First-principles data

Formula  Space group  System  experiment  Theory  Result
Ag3AsSe3  R3c  -  formation enthalpy -102 kJ/mol (at 298 K, by electromotive force measurements)  r2SCAN+rVV10  energy of formation -0.12 eV/atom
Au1 Cs1 S3  P21/c, no. 14  -  -  r2SCAN+rVV10  energy of formation -0.56 eV/atom
Fe2AlO4 spinel  -  -  -  GGA-PBE  density 4.63 g/cm³; energy above competing phases 110 meV/atom; cohesive energy 5.42 eV/atom; states at Fermi level 0.46 per eV per atom
B6 Ce1 Fe1 W1  Imm2, no. 44  without spin polarization  -  r2SCAN meta-GGA  density 8.48 g/cm³; cohesive energy 6.46 eV/atom; states at Fermi level 0.273 per eV per atom
Bi3 Br2 Li1 O4  Amm2, no. 38  -  -  optB86b-vdW  calculated band gap 2.35 eV
Cd1 Cl3 Na1  R-3, no. 148  -  -  G₀W₀@r2SCAN, before the exciton  calculated band gap by G0W0, before the exciton 6.58 eV
Al1 Eu2 O6 Ta1  Fm-3m, no. 225  -  -  GGA-PBE  largest atomic moment 6.74 μB; magnetisation 1.36 T; lead of parallel spins over the best other order 3 meV per magnetic atom
C2 K1 Pt1 Rb1  P-3m1, no. 164  -  -  r2SCAN+rVV10  density 4.66 g/cm³; energy above competing phases 7 meV/atom; cohesive energy 4.79 eV/atom